First-principles data

## AgAuAl2S4 (No. 82)
PBEsol+D3 results
heat of formation: -0.78 eV per atom

## CsRbSbF5 (No. 38), (100) plane strained biaxially by +0.8%
DFT (PBEsol) results
remark: without LO-TO splitting
maximum zone-center phonon frequency (no LO-TO splitting): 521 1/cm

## Li4AgBr5 (R3m)
r2SCAN+D3(BJ) results
theoretical E_g^dir: 2.993 eV

## ZrMoSi4C6 (No. 25)
HSE12s results
mean density of states in a window of roughly ±0.4 eV centred on E_F: 0.135 states/eV per atom

## GeSi7 (No. 115), (001) plane strained biaxially by +1.5%
GFN1-xTB (tight binding) results
energy difference ΔE with respect to the unstrained lattice: 3.862 meV/atom
mean in-plane stress σ_∥ (positive = tensile): 1.814 GPa

## A15 Mo3Al (Pm-3n)
DFT-LDA results
volume per atom: 14.6 Å³ per atom

## Y2CBr2 (No. 166), [11-20], [0001] shear strain component = +3.6%
DD-RSH-CAM results
theoretical bandgap: 1.87 eV

## Cs2CrF5 (P4/mmm)
DFT (PBEsol) results
heat of formation: -2.80 eV per atom

## Sc3Se2S (Immm), +1% uniaxial strain along [001]
BLYP results
mean density of states in a window of roughly ±0.2 eV centred on E_F: 0.570 states/eV per atom

## ZrIrZnIn (No. 216), +1% uniaxial deformation along [110]
optB88-vdW results
volume per atom: 17.9 Å³ per atom

## HgTl2PbCl4 (No. 12), (100) plane strained biaxially by -1%
DFT (PBEsol) results
energy difference ΔE with respect to the unstrained lattice: 0.481 meV/atom
mean in-plane stress σ_∥ (positive = tensile): -0.261 GPa

## Ba2Sr2AsSbBr2 (No. 10)
MACE-MPA-0 (machine-learned potential) results
lowest optical phonon frequency at Γ (imaginary shown as negative): -25.15 1/cm

## GeS2 (No. 122)
AM05 results
volume per atom: 24.8 Å³ per atom
measured: volume = 22.88 Å³/atom (diffraction)

## BaSrAuZn (No. 160)
SevenNet-l3i5 (machine-learned potential) results
C44: 0.95 GPa
VRH Poisson's ratio: 0.321
longitudinal sound velocity v_l (polycrystalline): 1.938 km/s
isotropic aggregate V_S: 0.995 km/s
Θ_D (elastic): 98.02 K

## LaNbS4 (No. 88)
TM results
theoretical E_g^dir: 1.417 eV

## Rb2LiBi (Cmcm), -2% biaxial strain in the (001) plane
vdW-DF-C09 results
remark: without LO-TO splitting
maximum zone-center phonon frequency (no LO-TO splitting): 428 1/cm